Simulation summary

Al4As4In3Sb3 (Cm) / DFT-HSE06 / calculated widest gap near the Fermi level 0.339 eV / calculated gap between filled and empty levels 0.339 eV
GaInO6W (P-421m), Al-for-Ga substitution, 1/4 substitution / DD-r²SCANH / calculated widest gap near the Fermi level 3.598 eV / calculated gap between filled and empty levels 3.598 eV
Br3NiRb (P63/mmc), neutral F interstitial, periodic cell with 30 atoms / DFT-r2SCAN (remark: not the ground state) / calculated widest gap near the Fermi level 1.294 eV / calculated gap between filled and empty levels 0.000 eV
ordered Mg0.5Cd0.5O (Pmmn) / DFT-r2SCAN / calculated widest gap near the Fermi level 1.712 eV / calculated gap between filled and empty levels 1.712 eV
chalcopyrite P2SiZn (I-42d) / HSE03 / calculated widest gap near the Fermi level 1.843 eV / calculated gap between filled and empty levels 1.843 eV [measured: band gap = 2.08 eV (300 K, pseudodirect, reflectance spectra)]
F6FrRh (R-3), Cl-for-F substitution, 1/18 substitution / DFT-r2SCAN / calculated widest gap near the Fermi level 2.093 eV / calculated gap between filled and empty levels 0.221 eV
ordered Sn0.2Ge0.4Si0.4 (P-1), Al-for-Sn substitution, 1/6 substitution / DFT-HSE06 / calculated widest gap near the Fermi level 0.603 eV / calculated gap between filled and empty levels 0.000 eV
stannite-type CdCu2SnTe4, Ta-for-Cu substitution, 1/8 substitution / DFT-HSE06 / calculated widest gap near the Fermi level 0.283 eV / calculated gap between filled and empty levels 0.000 eV
F5LaZn (C2/c) / r²SCAN+D3(BJ) / calculated widest gap near the Fermi level 5.877 eV / calculated gap between filled and empty levels 5.877 eV
Cd2Sn2P3Sb (C2), Pb substituting for Sn, 1 in 8 / HSEsol / calculated widest gap near the Fermi level 0.692 eV / calculated gap between filled and empty levels 0.692 eV
Cs4Au2AsSb (Amm2), Ge substituting for Sb, 1 in 4 / DFT-PBEsol (remark: doubtful) / calculated widest gap near the Fermi level 0.377 eV
Ruddlesden–Popper Sr3Ti2O7 (I4/mmm) / MVS / calculated widest gap near the Fermi level 2.403 eV / calculated gap between filled and empty levels 2.403 eV [measured: band gap = 3.2 eV (layered perovskite)]
Sc2S3 (Fddd), Ge substituting for S (site 2 of 2), 1 in 24 / DSH / calculated widest gap near the Fermi level 1.213 eV / calculated gap between filled and empty levels 1.213 eV / net spin moment of the cell 2 μB / largest spin moment on one atom 0.579 μB [measured: undoped Sc2S3 (Fddd): band gap = 2.8 eV]
InN6Sc2Y3 (C2/m), Zr-for-Y substitution (site 1 of 2), 1/9 substitution / r²SCAN+SOC / calculated widest gap near the Fermi level 1.035 eV / calculated gap between filled and empty levels 0.000 eV
CGe5Si6 (C222), neutral O interstitial, periodic cell with 24 atoms / GFN1-xTB (tight binding) / calculated widest gap near the Fermi level 0.533 eV / calculated gap between filled and empty levels 0.533 eV
Al4PSb3 (R3m) / DD-r²SCANH+SOC / calculated widest gap near the Fermi level 0.955 eV / calculated gap between filled and empty levels 0.955 eV
β-Si3N4 (P63/m), In substituting for Si, 1 in 12 / DFT-r2SCAN (remark: doubtful: the moment doesn't fit the electron count, so bands are partly filled on this k-mesh) / calculated widest gap near the Fermi level 4.509 eV / calculated gap between filled and empty levels 0.000 eV [measured: undoped Si3N4 (amorphous): band gap = 5.0 eV (298 K)]
GaIn5P6 (C2) / DFT-PBEsol (remark: doubtful: it relaxed to a cell whose proportions differ from the given one's by over 8%) / calculated widest gap near the Fermi level 0.703 eV / calculated gap between filled and empty levels 0.703 eV
AsIn6P4Sb (C2) / DFT-HSE06 / calculated widest gap near the Fermi level 0.891 eV / calculated gap between filled and empty levels 0.891 eV
AgF6Ta (P42/mcm), Cl-for-F substitution (site 1 of 2), 1/24 substitution / MS-PBEl / calculated widest gap near the Fermi level 3.191 eV / calculated gap between filled and empty levels 3.191 eV
Bi3InO6 (R-3), As substituting for O (4-fold site), 1 in 24 / evGW0@r²SCAN (remark: doubtful) / calculated widest gap near the Fermi level 1.362 eV
GaAl4B3N8 (Cm) / DFT (LDA) / calculated widest gap near the Fermi level 4.145 eV / calculated gap between filled and empty levels 4.145 eV
FePtSb2Zr2 (I-42d), neutral Pt vacancy, periodic cell with 24 atoms / DFT-HSE06 / calculated widest gap near the Fermi level 0.992 eV / calculated gap between filled and empty levels 0.992 eV
Al2As5Ga4P (R3), Ge-for-P substitution, 1/4 substitution / DFT-HSE06 / calculated widest gap near the Fermi level 1.533 eV / calculated gap between filled and empty levels 0.000 eV
TlAlI4 (P21/c), neutral I vacancy (site 1 of 4), 24-atom cell / DD-r²SCANH / calculated widest gap near the Fermi level 3.077 eV / calculated gap between filled and empty levels 3.077 eV / net spin moment of the cell 1 μB / largest spin moment on one atom 0.231 μB
2H-MoTe2, vanadium-for-Mo substitution, 1/8 substitution / DFT-r2SCAN / calculated widest gap near the Fermi level 0.481 eV / calculated gap between filled and empty levels 0.000 eV [measured: undoped MoTe2 (2H, P63/mmc): band gap = 1.0 eV]
scheelite-type BaMoO4, Mg-for-Mo substitution, 1/4 substitution / DD-RSH-CAM (remark: doubtful: the result may owe much to the strain of another method's geometry) / calculated widest gap near the Fermi level 4.402 eV / calculated gap between filled and empty levels 4.402 eV / net spin moment of the cell 2 μB / largest spin moment on one atom 0.599 μB [measured: BaMoO4 (I41/a): optical gap = 4.43 eV (at an unstated temperature, by optical absorption, on a single crystal)]
Al6InSb7 (R3m), Ga-for-In substitution, 1/4 substitution / DFT-HSE06 / calculated widest gap near the Fermi level 1.504 eV / calculated gap between filled and empty levels 1.504 eV
Al2O3 (Pbcn), As substituting for Al, 1 in 16 / DFT-PBEsol / calculated widest gap near the Fermi level 3.842 eV / calculated gap between filled and empty levels 3.842 eV [measured: undoped Al2O3 (α, R-3c): band gap = 8.8 eV (direct)]
Cu2MoSe4 (I-42m), V substituting for Mo, 1 in 5 / DFT-HSE06 (remark: doubtful: the run may have ended in a false, metastable or unconverged electronic or spin state) / calculated widest gap near the Fermi level 1.445 eV / calculated gap between filled and empty levels 0.000 eV
Cs4In2SeCl9 (I4/mmm), middle pair / TASK (remark: doubtful: the run may have ended in a false, metastable or unconverged electronic or spin state) / calculated widest gap near the Fermi level 3.074 eV / calculated gap between filled and empty levels 0.133 eV
B5N3As2 (Cm), Te substituting for As (site 1 of 2), 1 in 6 / DFT-HSE06 / calculated widest gap near the Fermi level 0.353 eV / calculated gap between filled and empty levels 0.000 eV